Ba2YInSe5 (Cmc21): calculated and measured properties

Band gap: calculated: BLYP 1.13 eV; r²SCAN 1.62 eV; optB86b-vdW 1.03 eV; rVV10 0.91 eV; PBE0@PBE 2.70 eV; optB88-vdW 1.17 eV; RPBE 1.32 eV; GLLB-SC 2.38 eV; GW (G0W0 from r2SCAN) 2.52 eV; LDA 1.01 eV; PBEsol 1.06 eV; PBE0 2.76 eV; CAM-B3LYP, on the r2SCAN+rVV10 structure 4.56 eV; mTASK, on the r2SCAN+rVV10 structure 2.54 eV | expt.: 2.31 eV (powder, diffuse reflectance)
Volume: calculated: PBE 30.77 Å³/atom; vdW-DF3-opt2 29.4 Å³/atom; PBE0 30.33 Å³/atom; r²SCAN 30.42 Å³/atom; r2SCAN+D3 29.75 Å³/atom; r2SCANh 30.36 Å³/atom; HSE06 30.36 Å³/atom; LDA 27.85 Å³/atom; LAK 31.73 Å³/atom; rev-vdW-DF2 29.66 Å³/atom; r2SCAN0 30.24 Å³/atom; MACE-MPA-0 (machine-learned potential) 31.12 Å³/atom; PBE+D3 29.22 Å³/atom; PBEsol 28.87 Å³/atom | expt.: 29.37 Å³/atom (153 K, diffraction)